Calculated properties

Crystal & Symmetry & lab value & Functional & Remark & ΔE$_f$ [eV per atom] \\
\hline
Sc$_3$Au$_2$Cu & P4/mmm & - & SevenNet-0 (machine-learned potential) & - & -0.65 \\
Hf$_3$NbC$_2$N$_2$ & P4/mmm & - & LDA & - & -1.52 \\
Mg$_2$CdC$_3$N$_6$ & C2/m & - & PET-OMAD-S (machine-learned potential) & - & -0.45 \\
Al$_4$CO$_4$ & Cmc2$_1$ & formation enthalpy -2303 kJ/mol, or -2.652 eV/atom (powder, 298.15 K, vapour pressure measurements) & LDA & - & -2.57 \\
MnPtAg & I4mm & - & OFR2 & - & -0.11 \\
SnPAsO$_6$ & P312 & - & SOGGA & - & -1.61 \\
Ca2La2Ru & P4/mmm & - & vdW-DF-C09 & - & -0.05 \\
Zr2TiSiO8 & Imm2 & - & PBEsol & - & -3.15 \\
Ta$_2$AgAl & I4/mmm & - & PBEsol & - & 0.01 \\
La5Te & P4/mmm & - & PET-OMat-S (machine-learned potential) & - & -0.42 \\
BaAlCu2 & R3m & - & r2SCAN & - & -0.16 \\
Ba3SrPt2I2 & Pm & - & WC & doubtful: it includes the strain energy of another functional's geometry & -1.17 \\
MgSn$_2$ & P-62m & - & r²SCAN+SOC & - & 0.08 \\
MnCu$_5$ & Cmmm & - & r2SCAN & - & -0.01 \\
Zn5S4Se & I-4 & - & BLYP & doubtful: it includes the strain energy of another functional's geometry & -0.82 \\
Y$_3$SnAs$_4$ & Pm-3m & - & r2SCAN & - & -1.32 \\
fluorite-type PtAl$_2$ & Fm-3m & formation enthalpy -252 kJ/mol (quoted from the de Boer and Pretorius compilations) & LDA & - & -0.89 \\
SrLaGa$_2$ & Amm2 & - & MS2 & doubtful: it includes the strain energy of another functional's geometry & -0.47 \\
WTaSi$_2$ & P-6m2 & - & PET-OMAD-S (machine-learned potential) & - & -0.25 \\
Cu$_2$HgTe$_2$ & Pmmn & - & HSE06 & - & 0.01 \\
BeZnTe$_2$ & I-42d & - & MS0 & - & -0.46 \\
ZrSi & F-43m & ZrSi (phase not stated): formation enthalpy -35.4 kcal/mol, or -0.768 eV/atom (298 K) & MS2 & - & 0.51 \\
VNi & Pm-3m & - & MS-B86bl & doubtful & -0.06 \\
Pd$_2$InHf & P4/mmm & - & RPA@r²SCAN & - & -0.69 \\
BaHfAs2O8 & C2/m & - & PBEsol & - & -2.29 \\
LiZrRuSb & F-43m & - & vdW-DF-cx & - & -0.61 \\
K3NbO4 & I4/mmm & - & r2SCAN & - & -1.97 \\
Sc$_2$ZrAuCu$_2$Al$_3$ & Amm2 & - & LDA & doubtful: it includes the strain energy of another functional's geometry & -0.55 \\
D019 Ti$_3$In & P6$_3$/mmc & - & PET-OMAD-S (machine-learned potential) & - & -0.17 \\
Cd4ZnSeTe4 & R3m & - & r²SCAN+rVV10 & - & -0.54 \\
Cu$_2$InBSe$_4$ & I-4 & - & MS2 & doubtful: it includes the strain energy of another functional's geometry & -0.22 \\
NbRuNiAl & P4mm & - & MACE-MPA-0 (machine-learned potential) & - & -0.44 \\